Computed values

DFT-LDA predicts that MgO2 (Pa-3) has a calculated largest energy gap near the Fermi level of 3.760 eV and a calculated highest occupied to lowest unoccupied eigenvalue gap of 3.760 eV. In the lab, MgO2 (Pa-3) shows an optical gap of 4.41 eV (nanostructure, UV-Vis absorption).
hybrid DFT (HSE06) predicts that a Te-for-As substitution (site 4 of 4) in GaAl4PAs4 (Cm, no. 8) (1 of 16 replaced) has a calculated largest energy gap near the Fermi level of 1.936 eV and a calculated highest occupied to lowest unoccupied eigenvalue gap of 0.000 eV.
hybrid DFT (HSE06) predicts that a F-for-N substitution in CuBC4N4 (copper(I) tetracyanoborate) (P-43m, no. 215) (1 of 16 replaced) (remark: doubtful) has a calculated largest energy gap near the Fermi level of 2.943 eV.
TASK predicts that a Fe-for-Zr substitution in c-trizirconium tetranitride (I-43d, no. 220) (1 of 12 replaced) (remark: doubtful: the moment doesn't fit the electron count, so bands are partly filled on this k-mesh) has a calculated largest energy gap near the Fermi level of 0.256 eV and a calculated highest occupied to lowest unoccupied eigenvalue gap of 0.000 eV. As measured, undoped Zr3N4 (cubic Th3P4 type, I-43d) has a band gap of 1.6 eV (direct; spectroscopy combined with theory, soft X-ray spectroscopy).
HISS gives CuTa2O6 (copper(II) tantalate) (P-1, no. 2) (remark: not the ground state; doubtful) a calculated largest energy gap near the Fermi level of 4.512 eV. In experiments on CuTa2O6 (phase not stated), the band gap is 2.4 eV.
DD-r²SCANH gives Hf substituting for Ti in ilmenite NiTiO3 (R-3) (1 in 8) (remark: not the ground state) a calculated largest energy gap near the Fermi level of 3.639 eV, a calculated highest occupied to lowest unoccupied eigenvalue gap of 3.639 eV, a net spin magnetisation per cell of 16 μB and a largest local magnetic moment (spin contribution) of 1.724 μB.
DFT (r2SCAN) predicts that Ca2Hf2Ge2O9Cl (P1, no. 1) (dopant pair: middle) has a calculated largest energy gap near the Fermi level of 2.857 eV and a calculated highest occupied to lowest unoccupied eigenvalue gap of 2.857 eV.
r²SCAN+D3(BJ) gives a Zn-for-Ga substitution (next to 1 Ga and 3 Se) in InGa3Te2Se2 (R3m, no. 160) (1 of 12 replaced) a calculated largest energy gap near the Fermi level of 0.253 eV and a calculated highest occupied to lowest unoccupied eigenvalue gap of 0.000 eV.
hybrid DFT (HSE06) predicts that Ga4Al2N5P (Cm, no. 8) has a calculated largest energy gap near the Fermi level of 0.981 eV and a calculated highest occupied to lowest unoccupied eigenvalue gap of 0.981 eV.
hybrid DFT (HSE06) gives a Sr-for-Na substitution in NaBTiO4 (I-4, no. 82) (1 of 5 replaced) a calculated largest energy gap near the Fermi level of 3.703 eV, a calculated highest occupied to lowest unoccupied eigenvalue gap of 2.184 eV, a net spin magnetisation per cell of 1 μB and a largest local magnetic moment (spin contribution) of 0.742 μB.
optPBE-vdW predicts that a neutral Ar interstitial in MgSc2VO6 (P1) (30-atom cell) (remark: doubtful) has a calculated largest energy gap near the Fermi level of 1.738 eV.
hybrid DFT (HSE06) predicts that a Ba-for-Ca substitution in CaAl2S4 (calcium thioaluminate) (I422, no. 97) (1 of 4 replaced) has a calculated largest energy gap near the Fermi level of 4.612 eV and a calculated highest occupied to lowest unoccupied eigenvalue gap of 4.612 eV. Measurements on CaAl2S4 (Fddd) find an optical gap of 4.83 eV (at 13 K, by optical absorption, on a single crystal).
DFT (PBEsol) predicts that Ta3V3O13 (Cm, no. 8) (remark: doubtful: it relaxed to a cell whose proportions differ from the given one's by over 8%) has a calculated largest energy gap near the Fermi level of 1.723 eV and a calculated highest occupied to lowest unoccupied eigenvalue gap of 0.000 eV.
BEEF-vdW predicts that a neutral O vacancy defect (next to 4 Li and 2 Ru) in Li3RuO4 (P2/c, no. 13) (supercell size: 32 atoms) has a calculated largest energy gap near the Fermi level of 0.610 eV and a calculated highest occupied to lowest unoccupied eigenvalue gap of 0.610 eV.
hybrid DFT (HSE06) predicts that ordered In0.5Ga0.5N (P-4m2, no. 115) has a calculated largest energy gap near the Fermi level of 1.380 eV and a calculated highest occupied to lowest unoccupied eigenvalue gap of 1.380 eV. In the lab, In0.5Ga0.5N (alloy, wurtzite, P63mc) shows a band gap of 1.75 eV (film, 295 K, optical absorption).
DD-RSH-CAM predicts that Lu2V2SeO7 (P1, no. 1) (dopant pair: middle) has a calculated largest energy gap near the Fermi level of 3.080 eV and a calculated highest occupied to lowest unoccupied eigenvalue gap of 3.080 eV.